Computed values

Formula & Symmetry & System & Method & Remark & Mean atomic volume [Å^3/atom] & experimental value \\
\hline
Hf2ScAlO7 & C2, monoclinic & - & PBEsol & - & 12.3 & - \\
RuHfSr2O6 & P4/mbm, tetragonal & - & PET-MAD-S 1.6 (machine-learned potential) & - & 12.8 & - \\
HfSn2GeN4 & Cm, monoclinic & - & PBEsol & - & 15.2 & - \\
HfLaKO4 & P4/nmm, tetragonal & - & PBEsol & - & 15.4 & - \\
VNaO2 & C2/m, monoclinic & - & MACE-MPA-0 (machine-learned potential) & - & 11.2 & - \\
ScCuCs2Cl6 & P-3m1, trigonal & -1% biaxial strain in the (11-20) plane & SevenNet-l3i5 (machine-learned potential) & - & 29.5 & - \\
GeSi2N4 & Pm, monoclinic & -1% uniaxial strain along [010] & LDA & - & 10.9 & - \\
NbBiNa2O6 & R3, rhombohedral & - & MACE-MPA-0 (machine-learned potential) & - & 13.1 & - \\
SrBaTi2O6 & Amm2 & - & rigid-ion Morse (force field) & doubtful & 12.4 & - \\
SnTi2BaO6 & P4/mmm, tetragonal & - & PBEsol & - & 12.2 & - \\
V12AlSn3 & Pmmm & - & PBE & - & 15.0 & - \\
MgNaBO3 & C2/c, monoclinic & +0.5% uniaxial strain along [100] & CHGNet 0.3.0 (machine-learned potential) & - & 10.4 & unstrained MgNaBO3 (C2/c): volume = 10.02 Å³/atom (295 K, diffraction) \\
ordered Ta0.25Nb0.75WMo & Cm, monoclinic & +3% uniaxial strain along [100] & SevenNet-0 (machine-learned potential) & - & 16.8 & - \\
Ru5CuAl6 & Cmmm & -3.6% uniaxial strain along [001] & PET-OMAD-S (machine-learned potential) & - & 13.0 & - \\
AlIn2PSb2 & P3m1, trigonal & at 2 GPa & PBEsol & - & 28.5 & - \\
NiCoFe2 & P2/m, monoclinic & -2% uniaxial strain along [010] & PET-OMat-S (machine-learned potential) & - & 11.3 & - \\